According to r2SCAN+D3(BJ), AgF2 (silver difluoride) in Immm has a volume of 13.7 Å³/atom. In the lab, AgF2 (Pbca) shows a volume of 13.59 Å³/atom (diffraction).
At the rigid-ion Morse (force field) level, Ba2TiSnO6 in P4/mmm (P4/mmm order with 67% unlike pairs) shows a volume of 13.4 Å³/atom.
According to r2SCAN, SnGe5Pb2 in Pmm2 has a volume of 28.6 Å³/atom.
According to PBEsol, RuAl3 in P63/mmc has a volume of 15.2 Å³/atom.
According to vdW-DF2, MoF6 (molybdenum hexafluoride) in P-31m (at 1 GPa) has a volume of 13.7 Å³/atom. As measured, MoF6 (Pnma) at ambient pressure has a volume of 14.16 Å³/atom (diffraction).
At the r2SCAN level, Li2Ti3TaO8 in P4332 shows a volume of 10.9 Å³/atom.
At the PBEsol level, Rb2KCu3Sb2 in R-3m shows a volume of 29.4 Å³/atom.
At the rev-vdW-DF2 level, VPtS3Se in P3m1 (no spin) shows a volume of 18.9 Å³/atom.
According to PET-OMAD-S (machine-learned potential), Sr2Pt3LiBi4 in P-4m2 has a volume of 25.1 Å³/atom.
According to PBEsol, SC16 gallium(III) arsenide in Pa-3 (-1% uniaxial strain along [110]) has a volume of 20.7 Å³/atom. In experiments on unstrained GaAs (F-43m), the volume is 22.59 Å³/atom (diffraction).
According to PET-OMat-S (machine-learned potential), Au2CdSiS3Se in Cm (remark: doubtful: it relaxed to a cell whose proportions differ from the given one's by over 8%) has a volume of 25.0 Å³/atom.
According to r2SCAN, Na2ZnSiSe4 in I-4 (at 2 GPa) has a volume of 23.9 Å³/atom.
At the PBEsol level, Ti2Ag in Cmmm shows a volume of 16.4 Å³/atom.
According to rev-vdW-DF2, CuSnZn2O4 in Imm2 (at 4 GPa) has a volume of 13.6 Å³/atom.
At the PBEsol level, LaZnGa in Imma shows a volume of 20.4 Å³/atom.
At the PBEsol level, Sc5Co4Sb in P4/mmm (no spin) shows a volume of 16.1 Å³/atom.
According to PBEsol, SnGeTe4 in P-42c has a volume of 33.9 Å³/atom.
At the r2SCAN level, Sr3V2Se7 in I4/mmm shows a volume of 25.6 Å³/atom.
According to MACE-MPA-0 (machine-learned potential), Sc3Ti5N8 in R-3m has a volume of 10.2 Å³/atom.
At the PET-OMat-S (machine-learned potential) level, YRu4Sn6 in I-42m shows a volume of 21.5 Å³/atom.
At the WC level, CaAuSb in P63mc (remark: doubtful: it relaxed to a cell whose proportions differ from the given one's by over 8%) shows a volume of 23.8 Å³/atom. When CaAuSb (P63/mmc) is measured, the volume is 23.85 Å³/atom (diffraction).
According to r2SCAN, Mg2Cd3SeTe4 in Cm has a volume of 33.2 Å³/atom.
According to PBEsol, W6CoPtNi4 in Amm2 has a volume of 13.3 Å³/atom.
According to optB88-vdW, TiSi3O8 in P2/m (+0.5% biaxial strain in the (001) plane) has a volume of 8.7 Å³/atom.
At the PET-OMat-S (machine-learned potential) level, Rh4Co4Hg4Al3Ga in P-43m shows a volume of 14.8 Å³/atom.
According to rev-vdW-DF2, Sn2ZrS4Te2 in P-3m1 (-0.75% uniaxial strain along [11-20]) has a volume of 25.6 Å³/atom.
According to MACE-MPA-0+D3(BJ) (machine-learned potential), Hg7Se6Te in R3m has a volume of 30.5 Å³/atom.
At the r2SCAN level, YZnSbO in P4/nmm shows a volume of 19.5 Å³/atom.
According to PET-OMat-S (machine-learned potential), InBN2 in P3m1 has a volume of 10.8 Å³/atom.
According to r2SCAN+rVV10, GeSc2S2Te2 in Imm2 (+1.5% uniaxial strain along [010]) has a volume of 25.1 Å³/atom.
At the PBEsol level, Mg2Zr2AgPdIn2 in P-4m2 shows a volume of 19.4 Å³/atom.
According to PET-OMAD-S (machine-learned potential), CaScSb2 in I4/mmm has a volume of 26.9 Å³/atom.